Computed values

| Compound | Space group | System | Functional | Volume per atom [Å3/atom] | lab value |
|---|---|---|---|---|---|
| Al₃GaS₂Te₄ | P1 | - | PBEsol | 28.3 | - |
| Ti₂LiAl₃ | Cmmm | - | PET-OMat-S (machine-learned potential) | 16.0 | - |
| Hg₃ZnSeTe₃ | Pmm2 | biaxially strained by +1.6% in the (001) plane | PBEsol | 31.6 | - |
| MgZnSSe | R3m | biaxially strained by -1.5% in the (101̄0) plane | PBEsol | 22.1 | - |
| Mn3Co4Ru2Bi3 | Imm2 | - | HSE06 | 15.9 | - |
| rhombohedral perovskite BiAlO₃ | - | - | LDA | 10.8 | - |
| HfNb₂N | P4/nmm | - | PBEsol | 14.7 | - |
| Al₂B₂P₃Sb | R3m | - | r2SCAN | 17.8 | - |
| BaTiN2 | I-42d | - | HSE06 | 16.9 | - |
| half-Heusler ZrRuTe | - | - | WC | 20.8 | - |
| BaMgInSn₂ | I4̄m2 | - | PBEsol | 29.3 | - |
| Pb₇Sn₃ | C2/m | biaxially strained by +2% in the (001) plane | LDA | 28.9 | - |
| TiAgAl2 | Fm-3m | - | r2SCAN+D3(BJ)-ATM | 15.9 | - |
| palladium silicide (Pd₂Si) | Immm | - | r2SCAN+D3(BJ) | 13.7 | Pd2Si (P-62m): volume = 13.94 Å³/atom (diffraction) |
| magnesium tin nitride (MgSnN₂) | I4₁/amd | - | PET-OMat-S (machine-learned potential) | 11.5 | - |
| ZrVAg | P4/nmm | at 7.5 GPa | PBEsol | 16.3 | - |